Computed values

At the PBEsol level, a Se_Sb center in In3As2Sb (I-4m2) (1 of 5 replaced) (remark: doubtful) shows a substitution energy E_sub of -0.7 eV.

According to TPSS, TiCa2GeN4 (I-4) (remark: doubtful: it includes the strain energy of another functional's geometry) has a formation energy of -1.0 eV/atom.

According to r2SCAN, VTaSnS6 (P312) has a total magnetic moment per atom of 0.2 Bohr magnetons per atom.

At the LDA level, a neutral S vacancy (4-fold site) in CdBiS2Br (C2/m) (30-atom cell) shows a theoretical largest spacing between adjacent energy levels near the Fermi level of 0.873 eV and a theoretical energy of the lowest unoccupied state relative to the highest occupied state of 0.873 eV.

Experimentally, Cu (Fm-3m) has a mean surface energy of 1.67 J/m² (solid-vapour, used for boundary data at 1065 C). At the MS2 level, the (0001) surface of hcp Cu (P63/mmc) (10.3 Å film) (remark: doubtful: it includes the strain energy of another functional's geometry) shows a surface energy γ of 1.7 J/m2.

As measured, ZnAl2Se4 (I-4) has a volume of 23.58 Å³/atom (diffraction). At the MACE-MPA-0 (machine-learned potential) level, defect chalcopyrite zinc aluminum selenide shows an atomic volume of 25 Å³ per atom.

At the r2SCAN level, ilmenite-type cobalt metatitanate(0001) (14.0 Å thick film) shows an E_vac − E_VBM of 4.5 eV.

At the HSE06 level, SnTiZr2N4Cl4 (Fmm2) shows a theoretical Eg of 2.4 eV.

Measurements on NiSi2 (Fm-3m) find a work function of 5.03 eV. At the PBEsol level, CaF2-type nickel disilicide(111) (6.2 Å thick film) shows a vacuum work function of 4.5 eV.

According to PBE, a (11-20) film of ScYN2 (about 8 Å thick) has an E_vac − E_VBM of 2.7 eV.

At the MACE-MPA-0 (machine-learned potential) level, a (100)-oriented surface of In2O3 (indium sesquioxide) (C2/m) (19.3 Å thick film) shows a surface energy γ of 0.5 J/m2.

At the LDA level, a sheet of CdNiTiTe4 (R3m) (1 layer) shows a DOS within ~0.2 eV of EF of 0.760 states/eV per atom.

According to r2SCAN, Al4PSb3 (Pmm2) has a largest normal-mode wavenumber at the simulation cell's Brillouin-zone center of 397.2 1/cm.

At the PBE level, an As_Sb (q = 0) center (site 1 of 2) in Ga3AsSb2 (P3m1) (biaxial ε∥ = +3% in (0001) ({111} in cubic indices), 24 atoms/cell, μi from the pure elements) (remark: doubtful: it includes the strain energy of another functional's geometry) shows a ΔEf of -0.5 eV.

According to WC, the (10-10) surface of ZrN (P63/mmc) (5.5 Å film) (remark: doubtful: it includes the strain energy of another functional's geometry) has a surface energy γ of 1.7 J/m2.

At the GFN1-xTB (tight binding) level, a sheet of ZrSeS (remark: doubtful: the cell and its end members may not have kept one structure) shows a ΔE_mix vs. isostructural 2D ZrS2 and 2D ZrSe2 of -20.84 meV atom⁻¹.

At the PBEsol level, SnHfZn2O6 (R3) shows an elastic tensor component C44 of 76.53 GPa, a ν_VRH of 0.313, a longitudinal acoustic velocity (polycrystalline average) of 6.157 km/s, an aggregate shear-wave velocity VS of 3.211 km/s and a Debye temperature derived from elastic moduli of 475.5 K.

According to AM05, a (0001) film of Hg3Li (thickness of about 7 Å, with substitution of the outermost Hg by Au) has a theoretical Eg of 0.0 eV.

According to PBEsol, Al4Ni2TaTi (Pmm2) has a DOS within ~0.4 eV of EF of 0.755 states/eV per atom.

In experiments on ZrC (Fm-3m), the mean surface energy is 0.9 J/m². According to LDA, rock-salt zirconium(IV) carbide(110) (Fm-3m) (8.3 Å thick film) (remark: doubtful: it includes the strain energy of another functional's geometry) has a surface energy γ of 3.7 J/m2.

At the LDA level, a S_P center in In3NPAs (P3m1) (1 of 4 replaced) shows a DOS within ~0.4 eV of EF of 0.122 states/eV per atom.

According to PBE, Co2BaAsPO8 (R3) (remark: doubtful) has a DOS within ~0.4 eV of EF of 0.327 states/eV per atom and a spin polarization near the Fermi level of -99.59 %.

At the r2SCAN level, a (110)-oriented surface of vacancy-ordered double perovskite cesium hexabromoplatinate(IV) (Fm-3m) (15.0 Å thick film) shows an E_vac − E_VBM of 6.6 eV.

At the PBE level, InSc3N4 (C2/m) shows a static dielectric constant ε0 of 50.

At the PET-OMAD-S (machine-learned potential) level, GaInAsP (I2_12_12_1) shows a formation energy of -0.3 eV/atom.

In the lab, TiO2 (phase not stated) shows an electron affinity of 4.1 eV. At the PBEsol level, a (100)-oriented surface of titanium(IV) oxide(B) (11.7 Å thick film) shows an electron affinity of 4.8 eV.

According to optB88-vdW, a Zn_Al center (site 4 of 5) in Al7Cd (P2/m) (x_Zn = 7.14%) has a DOS within ~0.4 eV of EF of 0.397 states/eV per atom.

At the HSEsol level, a sheet of Bi2OS2 (P4/nmm) (2L) shows an electron affinity of 4.5 eV.

According to PBE, Hf substituting for Ti in ZrTiH2 (Pmmm) (1 in 8) has a DOS within ~0.4 eV of EF of 0.592 states/eV per atom.

At the rev-vdW-DF2 level, ZrHf4C4N (Imm2) shows an atomic volume of 12 Å³ per atom.

According to r2SCAN, Fe4Re4Hf2CdMg (P1) has a theoretical Eg of 0.0 eV.

At the PET-MAD-S 1.6 (machine-learned potential) level, Al2PAs (Pm) shows a formation energy of -0.7 eV/atom.